r²SCAN+D4 predicts that tellurantimony (Sb$_2$Te$_3$) has a shear modulus G of 19 GPa and a Young's modulus of 46 GPa. Experiment gives it a shear modulus of 18 GPa (polycrystal, 300 K, resonant ultrasound) and a Young's modulus of 45 GPa (polycrystal, 300 K, resonant ultrasound).
r²SCAN+rVV10 gives Cs$_2$PbCl$_6$ (Fm$\bar{3}$m) a shear modulus G of 8 GPa and a Young's modulus of 21 GPa.
DFT (r2SCAN) predicts that ZrTiAl (P6$_3$/mmc) has a shear modulus G of 69 GPa and a Young's modulus of 172 GPa.
DFT (r2SCAN) predicts that ZrTaN (P4/nmm) has a shear modulus G of 108 GPa and a Young's modulus of 279 GPa.
r²SCAN+rVV10 predicts that Ni2GaGe (P21) has a shear modulus G of 57 GPa and a Young's modulus of 154 GPa.
DFT (r2SCAN) predicts that MgGaF$_5$ (C222$_1$) has a shear modulus G of 48 GPa and a Young's modulus of 123 GPa.
DFT-PBEsol predicts that MgTi$_4$Co$_5$ (R$\bar{3}$m) has a shear modulus G of 74.1 GPa and a Young's modulus of 194 GPa.
DFT (r2SCAN) gives BaPtSi (P213) a shear modulus G of 31 GPa and a Young's modulus of 83 GPa.
DFT (r2SCAN) gives Cu2Mn3O8 (C2/m) a shear modulus G of 76 GPa and a Young's modulus of 196 GPa.
DFT (r2SCAN) gives Nd2Fe15Al2 (R-3m) a shear modulus G of 50 GPa and a Young's modulus of 132 GPa.
DFT (r2SCAN) gives Dy3NiGaSe7 (P63) a shear modulus G of 31 GPa and a Young's modulus of 79 GPa.
DFT-PBEsol gives Ti$_3$ZnC$_2$ MAX phase a shear modulus G of 89 GPa and a Young's modulus of 224 GPa.